Relaxed structures from a DFT study of interstitial Fe in InAs (F-43m)

They can include metastable forms and reference structures, such as a clean host or a free molecule. Learned potentials proposed many of the starting structures, and made any amorphous part.

A periodic cell (As27FeIn27, net moment 2 μB), relaxed in HSE06:
55
Lattice="9.1235 0 -9.1235 0 9.1235 -9.1235 9.1235 9.1235 0" pbc="T T T"
As 13.721 13.658 -16.768
As 10.663 10.646 -16.731
As 16.744 16.719 -16.739
As 10.651 7.596 -13.694
As 13.706 10.61 -13.7
As 7.618 10.651 -13.685
As 16.774 13.655 -13.723
As 13.686 16.804 -13.695
As 10.603 13.687 -13.627
Fe 12.67 14.669 -12.666
In 9.114 9.096 -12.179
In 15.287 15.168 -12.22
In 12.163 12.014 -12.139
As 10.651 4.557 -10.652
As 7.595 7.58 -10.655
As 16.735 10.646 -10.661
As 13.694 7.596 -10.649
As 4.574 10.65 -10.646
As 10.612 10.583 -10.615
As 7.602 13.674 -10.637
As 13.626 13.68 -10.579
As 10.653 16.738 -10.646
In 9.124 0.018 -9.123
In 6.111 3.024 -9.125
In 3.004 6.1 -9.075
In 9.133 6.08 -9.14
In 6.081 9.116 -9.137
In 12.184 9.102 -9.112
In 9.124 12.163 -9.116
As 7.611 4.57 -7.609
As 4.569 7.604 -7.605
As 10.643 7.587 -7.608
As 7.607 10.62 -7.61
As 13.689 10.649 -7.611
As 10.638 13.673 -7.594
In 12.216 6.067 -6.175
In 6.128 0.029 -6.125
In 3.05 3.045 -6.084
In 9.131 3.03 -6.108
In 0.018 6.079 -6.094
In 6.086 6.088 -6.083
In 3.049 9.113 -6.086
In 9.138 9.121 -6.079
In 6.091 12.159 -6.086
As 4.57 4.562 -4.567
As 7.609 7.603 -4.568
As 10.649 10.652 -4.574
In 0.016 3.038 -3.054
In 3.033 0.048 -3.038
In 6.087 3.046 -3.045
In 3.048 6.081 -3.046
In 9.085 6.107 -3.003
In 6.094 9.111 -3.043
In 3.052 3.041 -0.015
In 6.098 6.084 -0.014

A periodic cell (As27FeIn27, charge +4), relaxed in HSE06 with forces of up to 0.19 eV/Å left:
55
Lattice="9.1235 0 -9.1235 0 9.1235 -9.1235 9.1235 9.1235 0" pbc="T T T"
As 13.711 13.644 -16.76
As 10.709 10.657 -16.694
As 16.726 16.642 -16.73
In 12.167 9.094 -15.157
As 10.654 7.586 -13.67
As 13.711 10.631 -13.707
As 16.756 13.643 -13.709
As 7.621 10.65 -13.623
As 10.76 13.816 -13.572
As 13.573 16.543 -13.586
In 9.161 9.093 -12.164
In 15.168 9.093 -12.167
In 12.166 12.018 -12.168
Fe 12.166 15.252 -12.156
In 6.288 6.087 -12.15
As 13.564 13.81 -10.766
As 10.651 4.552 -10.653
As 13.674 7.584 -10.664
As 16.708 10.645 -10.705
As 10.747 16.548 -10.744
As 7.64 7.643 -10.6
As 4.589 10.636 -10.612
As 10.62 10.631 -10.63
As 7.574 13.642 -10.624
In 9.156 6.072 -9.162
In 12.161 9.091 -9.178
In 6.104 9.135 -9.098
In 9.123 12.158 -9.122
In 9.011 0.15 -8.989
In 6.154 3.006 -9.048
In 3.064 6.081 -8.908
As 10.603 7.641 -7.651
As 7.608 4.63 -7.595
As 4.605 7.643 -7.557
As 13.616 10.647 -7.631
As 7.607 10.663 -7.603
As 10.62 13.641 -7.572
In 12.144 6.079 -6.298
In 6.207 0.149 -6.213
In 9.073 3.02 -6.128
In 9.106 9.131 -6.106
In 6.086 12.159 -6.088
In 3.038 3.052 -6.043
In 0.037 6.073 -6.042
In 6.048 6.072 -6.042
As 4.552 4.551 -4.554
As 7.566 7.641 -4.604
As 10.616 10.633 -4.59
In 8.924 6.085 -3.056
In 3.045 0.147 -3.039
In 0.036 3.052 -3.041
In 6.045 3.052 -3.041
In 3.04 6.066 -3.043
In 3.042 3.055 -0.037
In 6.048 6.072 -0.044

A periodic cell (As27FeIn27, charge -2, net moment 4 μB), relaxed in HSE06:
55
Lattice="9.1235 0 -9.1235 0 9.1235 -9.1235 9.1235 9.1235 0" pbc="T T T"
As 13.75 13.669 -16.866
As 16.767 16.689 -16.756
As 10.703 10.634 -16.732
In 9.217 12.18 -15.181
In 15.228 18.178 -15.2
In 14.431 12.86 -14.436
As 16.932 13.566 -13.861
As 10.665 7.574 -13.719
As 13.694 10.441 -13.657
As 7.633 10.624 -13.714
As 10.669 13.809 -13.704
As 13.654 16.675 -13.707
Fe 12.924 14.256 -12.77
In 15.412 15.06 -12.315
In 9.115 9.061 -12.19
In 6.103 12.142 -12.177
In 12.152 11.904 -12.121
As 10.659 4.538 -10.662
As 7.565 7.569 -10.696
As 13.709 7.57 -10.657
As 4.599 10.593 -10.671
As 16.76 10.619 -10.69
As 7.667 13.66 -10.697
As 10.668 16.728 -10.656
As 10.556 10.567 -10.594
As 13.741 13.705 -10.572
In 9.12 6.084 -9.173
In 3.09 12.142 -9.173
In 6.147 15.172 -9.205
In 6.132 3.004 -9.133
In 3.09 6.087 -9.13
In 0.03 9.134 -9.127
In 12.177 9.1 -9.147
In 6.221 9.198 -9.084
In 9.032 12.079 -9.052
As 4.628 7.606 -7.66
As 10.597 7.647 -7.655
As 10.704 13.633 -7.69
As 7.654 4.527 -7.612
As 13.725 10.594 -7.616
As 7.387 10.87 -7.44
In 12.169 6.068 -6.291
In 9.035 9.243 -6.235
In 9.245 15.166 -6.17
In 6.12 6.083 -6.114
In 3.089 9.053 -6.12
In 12.187 12.135 -6.112
As 4.594 4.541 -4.598
As 7.657 7.622 -4.634
As 10.669 10.588 -4.619
In 3.063 6.057 -3.066
In 9.121 6.119 -3.085
In 6.132 9.033 -3.062
In 12.193 9.113 -3.087
In 9.198 12.125 -3.09

A periodic cell (As27FeIn27, charge -1, net moment 1 μB), relaxed in HSE06 with forces of up to 0.12 eV/Å left:
55
Lattice="9.1235 0 -9.1235 0 9.1235 -9.1235 9.1235 9.1235 0" pbc="T T T"
As 13.694 13.67 -16.753
As 10.663 10.656 -16.719
As 16.75 16.737 -16.736
In 9.167 12.204 -15.199
In 18.242 15.208 -15.205
As 13.769 16.721 -13.77
As 10.644 7.589 -13.679
As 13.687 10.628 -13.704
As 7.644 10.679 -13.677
As 16.746 13.648 -13.7
As 10.692 13.76 -13.635
In 6.142 6.087 -12.214
In 12.173 6.084 -12.154
In 9.116 9.11 -12.166
In 15.193 9.132 -12.163
In 6.073 12.138 -12.155
In 12.136 12.069 -12.177
Fe 12.16 15.317 -12.153
In 12.18 18.163 -12.176
As 4.547 10.589 -10.663
As 16.711 10.679 -10.658
As 13.628 13.716 -10.691
As 10.654 4.552 -10.644
As 7.598 7.591 -10.642
As 13.686 7.613 -10.637
As 10.615 10.627 -10.624
As 7.562 13.658 -10.614
As 10.604 16.672 -10.584
In 9.09 0.059 -9.117
In 6.084 3.095 -9.142
In 9.14 6.089 -9.131
In 15.201 6.102 -9.115
In 6.073 9.108 -9.12
In 12.168 9.138 -9.125
In 3.055 12.143 -9.144
In 9.098 12.153 -9.117
In 2.998 6.057 -9.026
As 7.622 4.587 -7.595
As 4.567 7.58 -7.59
As 10.637 7.63 -7.612
As 7.589 10.63 -7.596
As 13.69 10.686 -7.628
As 10.622 13.628 -7.556
In 12.192 6.109 -6.168
In 6.149 0.079 -6.144
In 6.089 6.077 -6.059
In 3.033 9.105 -6.086
In 9.115 9.129 -6.08
In 6.065 12.16 -6.094
In 3.052 3.013 -6.048
As 7.594 7.621 -4.555
As 4.566 4.552 -4.545
As 10.667 10.594 -4.538
In 0.028 3.024 -3.049
In 9.022 6.084 -3.001

A periodic cell (As27FeIn27, charge +4, net moment 4 μB), relaxed in HSE06:
55
Lattice="9.1235 0 -9.1235 0 9.1235 -9.1235 9.1235 9.1235 0" pbc="T T T"
As 10.677 10.653 -16.703
As 13.695 13.665 -16.734
As 16.715 16.687 -16.717
In 9.131 6.099 -15.179
In 12.146 9.116 -15.173
In 15.195 12.179 -15.195
As 10.638 7.591 -13.667
As 13.695 10.622 -13.698
As 16.732 13.665 -13.698
As 7.603 10.654 -13.629
As 10.687 13.724 -13.623
As 13.636 16.681 -13.636
In 9.129 3.071 -12.156
In 6.22 6.105 -12.157
In 12.153 6.09 -12.153
In 9.131 9.116 -12.158
In 12.155 12.026 -12.15
Fe 12.155 15.215 -12.154
In 15.176 9.116 -12.15
As 16.705 10.65 -10.678
As 13.624 13.723 -10.687
As 10.673 16.681 -10.674
As 10.638 4.559 -10.641
As 7.611 7.63 -10.601
As 13.667 7.591 -10.643
As 10.611 10.619 -10.61
As 4.579 10.663 -10.604
As 7.577 13.665 -10.613
In 6.125 3.024 -9.06
In 12.153 3.072 -9.129
In 9.136 6.088 -9.135
In 15.18 6.099 -9.131
In 12.162 9.114 -9.131
In 6.086 9.154 -9.095
In 9.115 12.179 -9.111
In 9.047 0.102 -9.043
In 3.03 6.106 -8.966
As 7.592 4.612 -7.589
As 4.58 7.631 -7.57
As 10.603 7.628 -7.614
As 7.595 10.663 -7.591
As 13.632 10.651 -7.604
As 10.614 13.665 -7.576
In 12.161 6.107 -6.218
In 6.142 0.103 -6.138
In 9.066 3.026 -6.118
In 3.031 3.071 -6.055
In 9.101 9.152 -6.085
In 6.047 6.09 -6.046
As 7.572 7.628 -4.581
As 10.607 10.662 -4.579
As 4.542 4.56 -4.544
In 3.032 0.163 -3.029
In 6.055 3.074 -3.029
In 8.97 6.106 -3.027

A periodic cell (As27FeIn27, charge +3, net moment 3 μB), relaxed in HSE06 with forces of up to 0.20 eV/Å left:
55
Lattice="9.1235 0 -9.1235 0 9.1235 -9.1235 9.1235 9.1235 0" pbc="T T T"
As 10.67 10.662 -16.701
As 13.696 13.665 -16.736
As 16.716 16.709 -16.717
In 9.12 6.1 -15.188
In 12.145 9.115 -15.187
In 15.194 12.174 -15.195
As 10.635 7.594 -13.673
As 13.693 10.614 -13.697
As 16.733 13.664 -13.697
As 13.666 16.7 -13.672
As 7.608 10.663 -13.642
As 10.691 13.727 -13.619
In 9.127 3.064 -12.154
In 6.195 6.102 -12.166
In 12.154 6.096 -12.154
In 9.118 9.115 -12.163
In 12.153 12.03 -12.155
In 15.188 9.119 -12.145
Fe 12.174 15.278 -12.135
As 16.704 10.659 -10.664
As 13.622 13.709 -10.688
As 10.64 4.562 -10.642
As 7.603 7.621 -10.609
As 13.672 7.596 -10.638
As 10.61 10.614 -10.616
As 4.569 10.651 -10.614
As 7.571 13.662 -10.614
As 10.633 16.696 -10.647
In 6.103 3.056 -9.08
In 12.156 3.065 -9.129
In 9.13 6.088 -9.13
In 15.189 6.102 -9.122
In 6.081 9.146 -9.099
In 12.162 9.118 -9.122
In 9.113 12.174 -9.114
In 9.061 0.097 -9.05
In 3.018 6.102 -8.99
As 7.597 4.604 -7.588
As 4.572 7.618 -7.579
As 10.61 7.621 -7.607
As 7.593 10.655 -7.591
As 13.642 10.659 -7.605
As 10.612 13.663 -7.575
In 12.17 6.105 -6.198
In 6.135 0.097 -6.128
In 3.029 3.063 -6.056
In 9.1 3.063 -6.089
In 6.054 6.085 -6.054
In 9.104 9.144 -6.078
As 7.576 7.619 -4.574
As 10.615 10.652 -4.568
As 4.541 4.561 -4.543
In 3.03 0.114 -3.029
In 6.054 3.061 -3.031
In 8.986 6.099 -3.02

A periodic cell (As27FeIn27, charge +3, net moment 5 μB), relaxed in DD-RSH-CAM with forces of up to 0.16 eV/Å left:
55
Lattice="9.1235 0 -9.1235 0 9.1235 -9.1235 9.1235 9.1235 0" pbc="T T T"
As 10.659 10.65 -16.712
As 13.693 13.668 -16.735
As 16.715 16.707 -16.716
In 9.122 6.099 -15.186
In 12.145 9.127 -15.179
In 15.198 12.179 -15.197
As 10.636 7.594 -13.67
As 13.691 10.628 -13.693
As 10.638 13.697 -13.67
As 16.733 13.669 -13.693
As 13.675 16.723 -13.677
As 7.595 10.649 -13.65
In 9.124 3.064 -12.152
In 6.197 6.105 -12.155
In 12.154 6.093 -12.154
In 9.128 9.128 -12.162
In 12.155 12.066 -12.153
In 15.18 9.128 -12.145
Fe 12.159 15.222 -12.149
As 16.712 10.649 -10.657
As 10.637 4.561 -10.64
As 7.614 7.632 -10.608
As 13.67 7.594 -10.639
As 10.616 10.628 -10.616
As 4.573 10.663 -10.611
As 7.575 13.667 -10.615
As 13.669 13.693 -10.639
As 10.63 16.723 -10.634
In 9.067 0.059 -9.064
In 6.117 3.022 -9.067
In 12.151 3.066 -9.124
In 9.131 6.092 -9.13
In 15.186 6.101 -9.122
In 12.164 9.128 -9.129
In 6.081 9.152 -9.103
In 9.113 12.18 -9.109
In 3.029 6.105 -8.988
As 7.593 4.6 -7.591
As 4.575 7.632 -7.569
As 10.611 7.63 -7.615
As 13.65 10.649 -7.596
As 7.594 10.655 -7.59
As 10.616 13.669 -7.574
In 12.158 6.105 -6.196
In 6.12 0.059 -6.118
In 9.072 3.023 -6.113
In 3.034 3.064 -6.06
In 6.055 6.092 -6.053
In 9.108 9.15 -6.077
As 7.57 7.63 -4.575
As 10.614 10.662 -4.571
As 4.546 4.561 -4.546
In 3.033 0.124 -3.028
In 6.061 3.065 -3.032
In 8.988 6.104 -3.027

A periodic cell (As27FeIn27, charge +2, net moment 4 μB), relaxed in DD-RSH-CAM with forces of up to 0.10 eV/Å left:
55
Lattice="9.1235 0 -9.1235 0 9.1235 -9.1235 9.1235 9.1235 0" pbc="T T T"
As 10.667 10.661 -16.706
As 13.693 13.67 -16.739
As 16.717 16.713 -16.716
In 9.122 6.094 -15.184
In 12.144 9.11 -15.185
In 15.194 12.171 -15.195
As 10.634 7.599 -13.671
As 13.694 10.62 -13.698
As 16.736 13.667 -13.695
As 13.677 16.722 -13.683
As 7.604 10.662 -13.644
As 10.663 13.713 -13.646
In 6.197 6.093 -12.16
In 12.155 6.092 -12.154
In 9.121 9.112 -12.162
In 12.154 12.034 -12.156
In 9.128 3.059 -12.149
In 15.185 9.115 -12.143
Fe 12.177 15.272 -12.131
As 16.708 10.659 -10.661
As 13.649 13.692 -10.66
As 10.639 4.572 -10.642
As 7.606 7.629 -10.609
As 13.671 7.601 -10.637
As 10.611 10.622 -10.615
As 4.571 10.661 -10.613
As 7.569 13.668 -10.615
As 10.621 16.72 -10.634
In 9.061 0.083 -9.051
In 6.117 3.03 -9.067
In 12.15 3.061 -9.131
In 9.13 6.084 -9.131
In 15.186 6.098 -9.123
In 6.082 9.144 -9.101
In 12.165 9.117 -9.124
In 9.113 12.172 -9.114
In 3.023 6.093 -8.988
As 7.597 4.607 -7.589
As 4.573 7.628 -7.578
As 10.609 7.631 -7.613
As 7.593 10.664 -7.591
As 13.646 10.659 -7.6
As 10.612 13.668 -7.571
In 12.162 6.099 -6.2
In 6.134 0.083 -6.126
In 9.087 3.037 -6.101
In 3.035 3.06 -6.055
In 6.054 6.083 -6.055
In 9.105 9.142 -6.08
As 7.572 7.631 -4.578
As 10.612 10.664 -4.572
As 4.543 4.57 -4.545
In 3.03 0.121 -3.03
In 6.054 3.059 -3.035
In 8.984 6.096 -3.026

A periodic cell (As27FeIn27, charge +1, net moment 3 μB), relaxed in DD-RSH-CAM:
55
Lattice="9.1235 0 -9.1235 0 9.1235 -9.1235 9.1235 9.1235 0" pbc="T T T"
As 10.657 10.677 -16.692
As 13.691 13.671 -16.736
As 16.713 16.753 -16.714
In 9.11 6.102 -15.203
In 12.147 9.11 -15.195
In 15.199 12.166 -15.201
As 10.632 7.598 -13.675
As 13.695 10.616 -13.698
As 7.62 10.682 -13.652
As 16.738 13.668 -13.697
As 13.716 16.741 -13.712
As 10.692 13.725 -13.615
In 9.127 3.046 -12.154
In 6.158 6.097 -12.188
In 12.153 6.087 -12.152
In 9.114 9.113 -12.162
In 12.159 12.041 -12.153
In 15.195 9.116 -12.142
Fe 12.164 15.255 -12.143
As 13.628 13.713 -10.687
As 10.637 4.564 -10.638
As 7.601 7.611 -10.624
As 13.672 7.6 -10.633
As 4.553 10.638 -10.633
As 10.613 10.618 -10.614
As 16.689 10.679 -10.65
As 7.571 13.672 -10.616
As 10.589 16.744 -10.597
In 9.076 0.099 -9.072
In 12.157 3.047 -9.129
In 6.075 3.083 -9.101
In 9.123 6.083 -9.122
In 15.199 6.104 -9.107
In 6.072 9.128 -9.114
In 12.163 9.116 -9.112
In 9.109 12.167 -9.11
In 2.998 6.104 -9.037
As 7.596 4.593 -7.587
As 4.562 7.611 -7.586
As 10.622 7.613 -7.602
As 7.591 10.641 -7.595
As 13.654 10.677 -7.612
As 10.617 13.671 -7.577
In 12.188 6.106 -6.153
In 6.112 0.101 -6.103
In 3.026 3.048 -6.056
In 9.122 3.084 -6.068
In 6.061 6.084 -6.06
In 9.111 9.129 -6.073
As 7.581 7.615 -4.562
As 10.628 10.638 -4.554
As 4.544 4.565 -4.546
In 3.029 0.027 -3.031
In 6.056 3.048 -3.029
In 9.029 6.102 -3.001

A periodic cell (As27FeIn27, net moment 2 μB), relaxed in DD-RSH-CAM:
55
Lattice="9.1235 0 -9.1235 0 9.1235 -9.1235 9.1235 9.1235 0" pbc="T T T"
As 13.711 13.664 -16.755
As 16.755 16.721 -16.752
As 10.666 10.64 -16.739
As 10.651 7.593 -13.697
As 13.698 10.616 -13.695
As 7.619 10.658 -13.687
As 16.752 13.666 -13.709
As 13.715 16.812 -13.726
As 10.597 13.662 -13.627
Fe 12.682 14.663 -12.684
In 6.186 6.088 -12.183
In 9.114 9.096 -12.191
In 12.129 11.979 -12.114
As 10.652 4.556 -10.655
As 4.571 10.649 -10.651
As 16.742 10.64 -10.664
As 10.666 16.726 -10.66
As 7.611 7.604 -10.63
As 13.697 7.594 -10.649
As 10.593 10.56 -10.592
As 7.598 13.673 -10.632
As 13.632 13.657 -10.582
In 6.122 3.017 -9.125
In 3.007 6.092 -9.079
In 9.136 6.07 -9.139
In 6.072 9.126 -9.129
In 12.197 9.1 -9.108
In 9.119 12.168 -9.111
In 6.094 15.206 -9.13
As 7.611 4.57 -7.607
As 4.568 7.6 -7.606
As 10.625 7.604 -7.619
As 7.602 10.625 -7.603
As 13.692 10.657 -7.612
As 10.636 13.674 -7.59
In 12.183 6.096 -6.197
In 6.147 0.04 -6.143
In 3.05 3.046 -6.083
In 9.131 3.022 -6.118
In 6.087 6.089 -6.082
In 3.048 9.114 -6.088
In 9.133 9.128 -6.07
In 6.089 12.158 -6.086
In 9.131 15.203 -6.09
As 4.571 4.564 -4.568
As 7.609 7.602 -4.566
As 10.652 10.652 -4.57
In 9.136 12.164 -3.055
In 3.046 0.036 -3.05
In 6.087 3.048 -3.044
In 3.05 6.083 -3.046
In 9.082 6.097 -3.004
In 6.093 9.114 -3.043
In 0.014 0.009 -0.014
In 3.053 3.043 -0.014

A periodic cell (As27FeIn27, charge +4), relaxed in DD-RSH-CAM:
55
Lattice="9.1235 0 -9.1235 0 9.1235 -9.1235 9.1235 9.1235 0" pbc="T T T"
As 13.707 13.648 -16.756
As 10.669 10.645 -16.715
As 16.727 16.705 -16.728
In 9.125 6.098 -15.2
In 12.152 9.124 -15.19
As 10.643 7.58 -13.683
As 7.608 10.645 -13.66
As 13.706 10.607 -13.704
As 10.682 13.697 -13.665
As 16.741 13.651 -13.71
As 13.671 16.692 -13.68
In 6.205 6.094 -12.174
In 12.164 6.094 -12.165
In 9.13 9.125 -12.175
In 15.202 9.125 -12.155
In 12.169 12.048 -12.164
Fe 12.169 15.207 -12.161
As 10.647 4.547 -10.656
As 16.722 10.643 -10.668
As 13.652 13.693 -10.661
As 7.619 7.612 -10.624
As 13.686 7.58 -10.65
As 4.583 10.644 -10.622
As 10.625 10.608 -10.629
As 7.589 13.65 -10.62
As 10.658 16.692 -10.649
In 9.085 0.062 -9.077
In 6.124 3.027 -9.085
In 12.158 3.057 -9.14
In 9.138 6.085 -9.145
In 15.205 6.099 -9.131
In 6.087 9.14 -9.11
In 12.178 9.123 -9.14
In 9.126 12.169 -9.117
In 3.032 6.09 -8.989
As 7.604 4.589 -7.601
As 4.582 7.61 -7.576
As 10.624 7.608 -7.632
As 7.606 10.632 -7.602
As 13.661 10.64 -7.612
As 10.622 13.649 -7.575
In 12.176 6.092 -6.216
In 6.127 0.061 -6.126
In 9.088 3.032 -6.112
In 3.046 3.054 -6.067
In 6.067 6.085 -6.06
In 9.122 9.136 -6.093
In 6.083 12.169 -6.09
As 4.555 4.546 -4.552
As 7.587 7.609 -4.582
As 10.623 10.642 -4.582
In 3.043 0.11 -3.04
In 0.01 3.058 -3.046
In 6.071 3.061 -3.036
In 9.004 6.097 -3.028

A periodic cell (As27FeIn27, charge -2, net moment 4 μB), relaxed in DD-RSH-CAM with forces of up to 0.11 eV/Å left:
55
Lattice="9.1235 0 -9.1235 0 9.1235 -9.1235 9.1235 9.1235 0" pbc="T T T"
As 13.759 13.662 -16.898
As 10.696 10.619 -16.777
As 16.808 16.679 -16.794
In 9.174 12.138 -15.257
In 15.307 18.206 -15.278
In 14.426 12.897 -14.452
As 16.915 13.581 -13.834
As 10.657 7.58 -13.716
As 13.685 10.476 -13.666
As 7.636 10.639 -13.723
As 13.72 16.778 -13.75
As 10.65 13.649 -13.645
Fe 12.848 14.514 -12.833
In 6.306 5.993 -12.294
In 9.102 9.07 -12.197
In 6.097 12.143 -12.185
In 9.12 15.176 -12.18
In 12.224 18.227 -12.21
In 12.136 11.894 -12.103
As 10.657 4.549 -10.672
As 13.705 7.582 -10.656
As 4.604 10.596 -10.667
As 16.79 10.606 -10.685
As 7.651 13.628 -10.674
As 10.726 16.661 -10.707
As 7.565 7.6 -10.649
As 10.54 10.54 -10.56
As 13.651 13.604 -10.61
In 9.136 6.087 -9.176
In 15.271 12.117 -9.152
In 6.155 15.186 -9.21
In 9.203 18.192 -9.189
In 12.188 9.092 -9.109
In 12.198 15.159 -9.113
In 6.204 9.227 -9.045
In 9.024 12.067 -9.019
As 4.612 7.599 -7.662
As 10.691 13.614 -7.653
As 7.638 4.559 -7.629
As 10.587 7.633 -7.615
As 13.738 10.615 -7.619
As 7.373 10.879 -7.385
In 12.227 6.083 -6.297
In 9.028 9.245 -6.193
In 9.226 15.166 -6.162
In 6.103 6.089 -6.107
In 3.061 9.065 -6.13
In 12.193 12.126 -6.094
As 4.589 4.551 -4.591
As 7.661 7.591 -4.609
As 10.678 10.58 -4.599
In 3.062 6.069 -3.067
In 9.199 12.12 -3.09
In 6.142 9.051 -3.047
In 3.083 3.017 -0.071

A periodic cell (As27FeIn27, charge -1, net moment 1 μB), relaxed in DD-RSH-CAM with forces of up to 0.18 eV/Å left:
55
Lattice="9.1235 0 -9.1235 0 9.1235 -9.1235 9.1235 9.1235 0" pbc="T T T"
In 9.062 9.159 -18.147
As 10.658 10.671 -16.704
As 13.68 13.671 -16.749
As 16.697 16.708 -16.697
In 6.095 9.116 -15.186
In 9.141 12.185 -15.184
As 10.656 7.598 -13.69
As 13.722 10.615 -13.731
As 7.615 10.652 -13.686
As 16.778 13.651 -13.734
As 13.671 16.678 -13.681
As 10.69 13.724 -13.62
In 6.17 6.047 -12.212
In 9.13 9.121 -12.176
In 6.076 12.149 -12.167
In 12.185 12.052 -12.194
In 15.212 9.149 -12.146
Fe 12.173 15.189 -11.865
As 7.611 7.592 -10.659
As 4.544 10.611 -10.678
As 13.745 13.622 -10.715
As 10.656 4.562 -10.645
As 13.693 7.617 -10.641
As 10.638 10.628 -10.638
As 16.728 10.669 -10.618
As 7.578 13.688 -10.648
As 10.54 16.812 -10.63
In 6.079 9.117 -9.152
In 9.115 12.173 -9.153
In 3.016 6.11 -9.113
In 9.131 6.086 -9.133
In 15.191 6.083 -9.125
In 12.172 9.13 -9.125
In 3.052 12.146 -9.146
In 6.114 3.031 -9.049
As 7.624 4.588 -7.574
As 4.565 7.597 -7.621
As 10.634 7.619 -7.616
As 7.599 10.649 -7.64
As 13.692 10.635 -7.581
As 10.652 13.678 -7.629
In 3.045 3.052 -6.09
In 0.028 6.088 -6.104
In 6.068 6.094 -6.077
In 12.154 6.081 -6.138
In 3.044 9.113 -6.097
In 9.11 9.141 -6.111
In 6.087 12.166 -6.12
As 4.564 4.558 -4.56
As 7.582 7.642 -4.584
As 10.636 10.652 -4.586
In 12.114 9.109 -3.064
In 0.013 3.039 -3.033
In 3.054 6.092 -3.038
In 9.038 6.12 -3.048

A periodic cell (As27FeIn27, charge +4, net moment 4 μB), relaxed in DD-RSH-CAM with forces of up to 0.14 eV/Å left:
55
Lattice="9.1235 0 -9.1235 0 9.1235 -9.1235 9.1235 9.1235 0" pbc="T T T"
As 10.658 10.648 -16.711
As 13.693 13.661 -16.735
As 16.715 16.703 -16.716
In 9.121 6.103 -15.187
In 12.144 9.134 -15.181
In 15.198 12.182 -15.197
As 10.635 7.59 -13.672
As 7.596 10.648 -13.651
As 13.691 10.622 -13.692
As 10.642 13.692 -13.666
As 16.733 13.662 -13.694
As 13.677 16.719 -13.679
In 9.124 3.068 -12.153
In 6.197 6.109 -12.159
In 12.154 6.101 -12.154
In 9.126 9.135 -12.163
In 12.155 12.07 -12.153
In 15.182 9.135 -12.144
Fe 12.159 15.228 -12.149
As 16.712 10.647 -10.656
As 10.637 4.557 -10.641
As 7.614 7.626 -10.61
As 13.671 7.59 -10.638
As 10.616 10.622 -10.616
As 4.572 10.657 -10.612
As 7.574 13.661 -10.614
As 13.666 13.688 -10.642
As 10.628 16.719 -10.632
In 9.066 0.066 -9.062
In 6.115 3.031 -9.069
In 12.151 3.07 -9.125
In 9.131 6.098 -9.13
In 15.187 6.105 -9.121
In 12.164 9.134 -9.126
In 6.08 9.155 -9.104
In 9.112 12.182 -9.109
In 3.026 6.11 -8.988
As 7.593 4.597 -7.591
As 4.574 7.625 -7.57
As 10.612 7.624 -7.615
As 7.594 10.646 -7.59
As 13.651 10.647 -7.596
As 10.615 13.662 -7.574
In 12.162 6.109 -6.196
In 6.123 0.065 -6.12
In 9.075 3.033 -6.11
In 3.033 3.068 -6.06
In 6.055 6.098 -6.053
In 9.109 9.153 -6.076
As 7.571 7.624 -4.573
As 10.615 10.656 -4.57
As 4.545 4.557 -4.545
In 3.033 0.124 -3.029
In 6.061 3.069 -3.032
In 8.988 6.109 -3.023

A periodic cell (As27FeIn27, charge +3, net moment 3 μB), relaxed in DD-RSH-CAM:
55
Lattice="9.1235 0 -9.1235 0 9.1235 -9.1235 9.1235 9.1235 0" pbc="T T T"
As 10.661 10.659 -16.704
As 13.695 13.666 -16.735
As 16.716 16.716 -16.717
In 9.121 6.099 -15.188
In 12.144 9.12 -15.182
In 15.195 12.172 -15.197
As 10.634 7.593 -13.672
As 13.693 10.619 -13.695
As 10.656 13.701 -13.654
As 16.732 13.665 -13.695
As 13.679 16.721 -13.684
As 7.604 10.659 -13.65
In 9.126 3.064 -12.15
In 6.197 6.102 -12.159
In 12.154 6.094 -12.154
In 9.123 9.121 -12.164
In 12.154 12.048 -12.155
In 15.184 9.124 -12.143
Fe 12.171 15.266 -12.137
As 16.706 10.656 -10.656
As 13.655 13.688 -10.653
As 10.637 4.564 -10.64
As 7.613 7.625 -10.611
As 13.671 7.595 -10.638
As 10.613 10.619 -10.616
As 4.572 10.658 -10.611
As 7.573 13.664 -10.614
As 10.621 16.719 -10.631
In 9.065 0.084 -9.056
In 6.111 3.041 -9.072
In 12.151 3.066 -9.127
In 9.13 6.088 -9.129
In 15.188 6.102 -9.122
In 6.08 9.142 -9.103
In 12.164 9.124 -9.126
In 9.111 12.17 -9.112
In 3.024 6.102 -8.988
As 7.596 4.596 -7.588
As 4.572 7.625 -7.571
As 10.612 7.626 -7.616
As 7.593 10.648 -7.591
As 13.65 10.656 -7.603
As 10.612 13.664 -7.576
In 12.162 6.104 -6.198
In 6.128 0.084 -6.123
In 9.088 3.044 -6.1
In 3.033 3.063 -6.059
In 6.055 6.087 -6.055
In 9.106 9.141 -6.078
As 7.569 7.625 -4.574
As 10.612 10.658 -4.572
As 4.545 4.562 -4.546
In 3.031 0.124 -3.029
In 6.058 3.063 -3.034
In 8.987 6.1 -3.026
